{"compound": "chalcopyrite ZnSnP2", "space_group": "I-42d", "system": "-1% isotropic strain within the (001) plane", "measured": "unstrained ZnSnP2 (chalcopyrite, I-42d): band gap 1.66 eV (at Γ)", "method": "DFT-PBEsol", "calculated direct gap Eg,dir [eV]": 0.814}
{"compound": "Ba3In2O6", "space_group": "I4/mmm", "system": "-1% isotropic strain within the (110) plane", "method": "DFT-HSE06", "calculated direct gap Eg,dir [eV]": 2.831}
{"compound": "CsKGaInCl6", "space_group": "R3", "method": "DFT-HSE06", "calculated direct gap Eg,dir [eV]": 3.022}
{"compound": "CuAlSnSe4", "space_group": "I-4", "system": "+2% (001) biaxial strain, out-of-plane dimension fixed", "method": "DD-RSH-CAM", "calculated direct gap Eg,dir [eV]": 2.228}
{"compound": "SrNb2O6", "space_group": "C2/m", "measured": "SrNb2O6 (P21/c): band gap 4.18 eV (powder, UV-vis diffuse reflectance absorption edge)", "method": "LDA (VWN)", "calculated direct gap Eg,dir [eV]": 3.681}
{"compound": "TeSe2", "space_group": "R-3m", "system": "+1% isotropic strain within the (0001) plane", "method": "revM06", "remark": "doubtful", "calculated direct gap Eg,dir [eV]": 1.326}
{"compound": "NaAlSnTeSe3", "space_group": "P1", "system": "2 GPa", "method": "HSE12", "calculated direct gap Eg,dir [eV]": 3.135}
{"compound": "CaZrN2", "space_group": "R-3m", "system": "12 GPa", "method": "M06-SX", "calculated direct gap Eg,dir [eV]": 2.306}
{"compound": "YIn2AlN4", "space_group": "Cmmm", "method": "DFT-HSE06", "calculated direct gap Eg,dir [eV]": 1.534}
{"compound": "rhombohedral PbZrO3", "space_group": "R3m", "method": "rMS-RPBEl", "calculated direct gap Eg,dir [eV]": 3.281}
{"compound": "Al2TeSe4", "space_group": "I4/m", "system": "uniaxial strain ε = -2% along [110]", "method": "evGW0@r2SCAN", "calculated direct gap Eg,dir [eV]": 3.066}
{"compound": "CsTaN2", "space_group": "I-42d", "measured": "CsTaN2 (Fd-3m): band gap 2.2 eV (powder, diffuse reflectance)", "method": "MS-B86bl", "calculated direct gap Eg,dir [eV]": 2.302}
{"compound": "MgCdZnO3", "space_group": "P-3m1", "method": "DFT-HSE06", "calculated direct gap Eg,dir [eV]": 2.725}
{"compound": "CdZnGeSe4", "space_group": "I-4", "system": "-2.4% uniaxial strain along [100]", "method": "DD-RSH-CAM", "calculated direct gap Eg,dir [eV]": 2.130}
{"compound": "AgCuAl2Te4", "space_group": "I-4", "system": "+2% isotropic strain within the (100) plane", "method": "GW (G0W0 from HSE06)", "calculated direct gap Eg,dir [eV]": 2.182}
{"compound": "HfPtSi", "space_group": "F-43m", "system": "+2% axial strain along [001] at fixed cross-section", "method": "SCAN", "calculated direct gap Eg,dir [eV]": 2.389}